DFT results

Si7C in P-43m, (001) in-plane biaxial strain of -3% / GFN1-xTB (tight binding) / cell volume per atom 18.3 Å3/atom
SnGeSeTe in R3m, (11-20) in-plane biaxial strain of -1% / PET-OMat-S (machine-learned potential) / cell volume per atom 28.1 Å3/atom
PdAu3Cu in P3m1 / GGA-PBE / cell volume per atom 18.9 Å3/atom
NbTi3Si4 in Pmmm, (100) in-plane biaxial strain of -1.5% / GGA-PBE / cell volume per atom 14.7 Å3/atom
MnCo2Ge in Fm-3m / GGA-PBEsol / cell volume per atom 11.4 Å3/atom
Ru in Fm-3m / GGA-PBE / cell volume per atom 13.8 Å3/atom [experiment: Ru (P63/mmc): volume = 13.55 Å³/atom (diffraction)]
SbBP2 in P3m1 / GGA-PBE / cell volume per atom 19.8 Å3/atom
BiSb3Te6 in R3m, (0001) in-plane biaxial strain of +1% / PBE+D3(BJ) / cell volume per atom 32.3 Å3/atom
Zr4Cu4HgGe in Cmmm, -1% biaxial strain in the (010) plane / SevenNet-0 (machine-learned potential) / cell volume per atom 17.2 Å3/atom
NiPt in R-3m, (0001) in-plane biaxial strain of -1% / MEAM (force field) / cell volume per atom 13.1 Å3/atom
wurtzite cadmium sulphide in P6_3mc / GGA-PBE / cell volume per atom 25.9 Å3/atom [experiment: volume = 25.12 Å³/atom (diffraction)]
TiWZn6 in P4/mmm, +1% biaxial strain in the (001) plane / PET-OMat-S (machine-learned potential) / cell volume per atom 14.9 Å3/atom